DFT results

Within r2SCAN, the (01-12) surface of SnV6O12 (space group R-3) is found to have a surface energy of 1.12 J/m².
Within Meep, on r2SCAN, Sr2Ir2Ge (space group Immm) is found to have a contrast of the mask's dense lines of 96.1 % and a mask's difference in best focus between two pitches of 7.6 nm.
In3Se(10-17) (space group #166) was studied in r2SCAN+rVV10, where its surface energy equals 0.49 J/m².
SnCdAsP (space group #24) was studied in HSE06, where its calculated band gap equals 0.75 eV.
Within HSE06, Er2Te4O11 (space group #15) (temperature: 300) is found to have a lattice thermal conductivity in its best direction at 300 K by the Boltzmann equation in HSE06 of 2.82 W/(m K), a mean lattice thermal conductivity with one isotope of each element at 300 K by the Boltzmann equation in HSE06 of 1.93 W/(m K), a share of the heat-carrying phonons' scattering that is by four-phonon collisions at 300 K by the Boltzmann equation in HSE06 of 9.8 %, a free path beyond which half of the heat is carried at 300 K by the Boltzmann equation in HSE06 of 22.2 nm, a lattice thermal conductivity along a at 300 K by the Boltzmann equation in HSE06 of 2.44 W/(m K) and a lattice thermal conductivity along b at 300 K by the Boltzmann equation in HSE06 of 2.02 W/(m K).
BiAgPd2 (space group #225) was studied in r2SCAN, where its bulk modulus equals 120 GPa.
GaFe8 (space group #139) was studied in r2SCAN, where its density equals 7.96 g/cm³, its energy above competing phases equals 18 meV/atom, its cohesive energy equals 4.50 eV/atom and its states at Fermi level equals 0.54 per eV per atom.
Within Boltzmann equation in the hybrid HSE06, Sc2Sr2Ge2O (space group #139) (remark: without scattering by electrons; metallic, and in good metals electrons carry most of the heat; the lattice part leaves out scattering by electrons, so may be too high) is found to have a ratio of the lattice thermal conductivity in HSE06 at 300 K in the best direction to that in the worst of 3.33, a lattice thermal conductivity in HSE06 at 300 K in the worst direction of 2.58 W/(m K) and a mean lattice thermal conductivity at 300 K by the Boltzmann equation in HSE06 of 6.61 W/(m K).
GaInMgO4 (space group #160) was studied in r2SCAN, where its density equals 5.58 g/cm³, its energy above competing phases equals 30 meV/atom and its cohesive energy equals 4.87 eV/atom.
Within PBE0, NbDyO4 (space group #88) (remark: 4f levels left out) is found to have a calculated band gap of 6.35 eV. In experiments on NbDyO4 (monoclinic fergusonite, C2/c), the band gap is 4.9 eV (powder, 300 K, diffuse reflectance).
alpha-CdSO4 (space group Pmn21) was studied in HSE06, where its calculated band gap equals 5.33 eV.
Within r2SCAN, Zn3Au3Ag2(110) (space group #99) is found to have a work function of 4.62 eV.
Zn2TeSe(110) (space group #115) was studied in r2SCAN, where its surface energy equals 0.46 J/m².
gamma-Ca2GeO4 was studied in AMSET without the carriers' screening of phonons (r2SCAN's bands fitted to HSE06's, with spin-orbit coupling), where its share of polar phonons in the pure crystal's scattering of electrons at 900 K equals 100 %, its ratio of the best axis's peak power factor with electrons at 900 K by AMSET to the worst axis's at that doping equals 1.2, its peak power factor with electrons at 900 K by AMSET along the best axis equals 2.2 μW/(cm K²), its conductivity with 10¹⁹ electrons per cm³ at 900 K by AMSET equals 9 S/cm and its mobility with 10¹⁹ electrons per cm³ at 900 K by AMSET equals 6 cm²/(V s).
FeCo4Ga (space group C2/m) was studied in r2SCAN, for the best-conducting or the mean polarisation (remark: above a zero of ε1 at 5.81 eV that is too damped to count), where its energy of the lowest plasmon for the best-conducting or the mean polarisation equals 16.07 eV.
Within r2SCAN, GaHf4Si(110) (space group #124) is found to have a surface energy of 2.42 J/m².
Nd4Sr3O9 (space group #9) was studied in r2SCAN+rVV10, where its shear modulus equals 54 GPa and its Young's modulus equals 139 GPa.
Ni5Se4O12Br2 (space group #2) was studied in r2SCAN+U, where its net magnetic moment equals 0.00 μB per atom.
Within r2SCAN+rVV10, NaGe2N3 (space group Cmc21) is found to have a formation energy of -0.40 eV per atom.
TiAl2 (space group Cmmm) was studied in r2SCAN, where its plasma energy in r2SCAN equals 3.57 eV, its resistivity at 300 K of a square wire 8 nm wide in r2SCAN equals 30.0 μΩ cm, its phonon-limited resistivity at 77 K by Ziman's formula equals 1.29 μΩ cm, its Drude lifetime of the electrons at 300 K in r2SCAN equals 23.7 fs, its rise of the phonon-limited resistivity with temperature at 300 K in r2SCAN equals 0.408 % per K and its ratio of the highest to the lowest resistivity by direction in r2SCAN equals 1.83.
Within r2SCAN, IrNdGe (space group #62) is found to have a bulk modulus of 124 GPa.
Within r2SCAN, Si2Se (space group #40) is found to have a shear modulus of 40 GPa and a Young's modulus of 99 GPa.
Within r2SCAN, mullite-type Al5O9B is found to have a net magnetic moment of 0.00 μB per atom.
Within r2SCAN with the gap of HSE06, with independent particles, Mg3ZnO4 (space group Pm-3m) (gap: HSE06, wavelength: 1550, height: 310) is found to have a highest principal refractive index at 1550 nm of 1.79.
CuBS2 (space group #122) was studied in the Wannier-Mott model (on r2SCAN's masses and permittivity) (remark: by the Wannier-Mott model), where its calculated binding energy of the exciton that the optical gap counts equals 0.06 eV.
Mg2ScCr3S8 (space group R-3m) was studied in r2SCAN+rVV10, where its shear modulus equals 32 GPa and its Young's modulus equals 85 GPa.
Within r2SCAN, Sc4NiAu3 (space group P4/mmm) is found to have a formation energy of -0.75 eV per atom.
Within Boltzmann equation in r2SCAN+rVV10, CdMg4Se5 (space group #160) is found to have a share of the lattice thermal conductivity that is tunnelling between modes at 300 K by the Boltzmann equation in r2SCAN of 1.08 %, a ratio of the best direction's lattice thermal conductivity to the worst's at 300 K by the Boltzmann equation in r2SCAN of 2.36, a lattice thermal conductivity in its worst direction at 300 K by the Boltzmann equation in r2SCAN of 4.40 W/(m K), a mean width of the phonons, as a share of their frequency, at 300 K by the Boltzmann equation in r2SCAN of 0.97 %, a mean lattice thermal conductivity at 300 K by the Boltzmann equation in r2SCAN of 8.40 W/(m K) and a mean lattice thermal conductivity in r2SCAN with dispersion forces at 300 K in grains of 20 nm of 2.66 W/(m K).
WSi (space group #63) was studied in G₀W₀@r2SCAN, where its lifetime of electrons at 2 eV by G0W0 equals 8.4 fs, its inelastic mean free path of electrons at 2 eV by G0W0 equals 4.1 nm, its inelastic mean free path of electrons at 5 eV by G0W0 equals 1.4 nm, its lifetime of holes at 2 eV by G0W0 equals 6.3 fs and its inelastic mean free path of holes at 2 eV by G0W0 equals 2.5 nm.
CuNpTe2 (space group P21/c) was studied in r2SCAN, where its largest atomic moment equals 3.86 μB, its magnetisation equals 0.43 T and its lead of parallel spins over the best other order equals 4 meV per magnetic atom.
Ga2CuAsTe2 (space group #119) was studied in HSE06, where its formation energy equals -0.42 eV per atom.
Cr5S8(11-1) (space group #12) was studied in r2SCAN, where its surface energy equals 0.54 J/m².